Calculated properties

NaCl-type SnS / PBE / cell volume per atom: 25.0 A^3/atom [experiment: volume 24.39 Å³/atom (diffraction)]
cubic perovskite HfCaO₃ (space group Pm3̄m, No. 221) / r2SCAN / cell volume per atom: 13.6 A^3/atom
RuCoNi2Al4 (space group R-3m) / PET-OMat-S (machine-learned potential) / cell volume per atom: 12.3 A^3/atom
orthorhombic ordered Hf₀.₅Ti₁.₅N (space group Amm2, No. 38), biaxially strained by -0.5% in the (010) plane / PBEsol / cell volume per atom: 12.7 A^3/atom
wurtzite CdS (space group P6₃mc, No. 186), under uniaxial strain of -1% in the [112̄0] direction / Stillinger-Weber (force field) / cell volume per atom: 24.7 A^3/atom [experiment: unstrained CdS (P63mc): volume 25.12 Å³/atom (diffraction)]
LiInB2C2 (space group P-3m1) / PET-OMat-S (machine-learned potential) / cell volume per atom: 10.1 A^3/atom
monoclinic TiHfSiGe (space group Pm, No. 6), biaxially strained by -2% in the (001) plane / r2SCAN / cell volume per atom: 16.1 A^3/atom
CaPdCl6 (space group R-3) / PW91 / cell volume per atom: 25.3 A^3/atom